| formula | symmetry | theory | remark | theoretical band gap [eV] | observed |
|---|---|---|---|---|---|
| Zr3O2 | P6122 | r²SCAN | - | 0.00 | - |
| Th2ScP2ON | R3m | r²SCAN | - | 0.81 | - |
| Sb₂B₉N₉ | No. 150 | HSE | - | 1.47 | - |
| Na₂Mg₆(CO₃)₇ | No. 150 | HSE | - | 6.79 | - |
| IrSbTe₄ | No. 2 | r2SCAN+rVV10 | - | 0.14 | - |
| MnAs₂O₆ | No. 162 | HSE | - | 3.65 | - |
| Ga₂TeSe | No. 160 | HSE | - | 1.20 | GaTe0.5Se0.5 (alloy, monoclinic, C2/m): band gap 1.8 eV (nanostructure, photoluminescence) |
| YPd₄Ga₃ | No. 146 | r²SCAN | - | 0.00 | - |
| Zn2ZrTiTe6 | P-3m1 | r2SCAN+rVV10 | - | 0.00 | - |
| Er(OH)Se | No. 166 | r2SCAN+rVV10 | 4f levels left out | 1.80 | - |
| C₅H₄O₃N₂S₂ | No. 2 | HSE | - | 3.04 | - |
| Ba₈Ca₄Ru₄Sb₁₃ | No. 2 | r²SCAN | - | 0.00 | - |
| YCrMoN₄ | No. 63 | r²SCAN | - | 0.00 | - |
| Mn₂W₂O₉ | No. 15 | HSE | - | 2.35 | - |
| Sc3Zr5Si3P5S32Cl2 | P1 | HSE | - | 2.71 | - |
| Li₂BeGeO₄ | No. 7 | HSE | - | 6.63 | - |
| Rb2(NH2)Cl | Pmmn | r2SCAN+rVV10 | - | 3.37 | - |
| PbAuInO₅ | No. 116 | r2SCAN+rVV10 | - | 0.00 | - |
| TaNbSi₂N₆ | No. 14 | r²SCAN | - | 1.67 | - |
| LiAlTiSe4 | I-4 | HSEsol | - | 2.33 | - |
| MgZnSe₂ | No. 156 | HSE | - | 2.29 | - |
| magnesium metasilicate | No. 194 | DD-RSH-CAM | - | 6.93 | MgSiO3 (enstatite, Pbca): band gap 8.8 eV (300 K, normal-incidence specular reflectance) |
| MgZr₂O₅ | No. 14 | r2SCAN+rVV10 | - | 3.48 | - |
| FePd7Be8 | I4132 | r²SCAN | - | 0.00 | - |